## SrTlO6I in P312
LDA results
volume: 14.9 Å³ per atom

## Ga4N3P in R3m, at 4 GPa
PET-OMAD-S (machine-learned potential) results
volume: 12.9 Å³ per atom

## CdPb2ZnO4 in Imm2, at 2.5 GPa
SevenNet-l3i5 (machine-learned potential) results
volume: 18.0 Å³ per atom

## Sc2Ni2O7 in Fd-3m
PBEsol results
volume: 9.5 Å³ per atom

## CuAsN2 in I-42d
vdW-DF2 results
volume: 12.6 Å³ per atom

## BiO2 in C2/c
PBEsol results
volume: 14.1 Å³ per atom
measured: volume = 13.98 Å³/atom (diffraction)

## InGa4P3Sb2 in Imm2, +1.6% uniaxial strain along [001]
PBEsol results
volume: 24.4 Å³ per atom

## Ag4Au4Al in Cm, +1% biaxial strain in the (001) plane
HSE06 results
volume: 17.4 Å³ per atom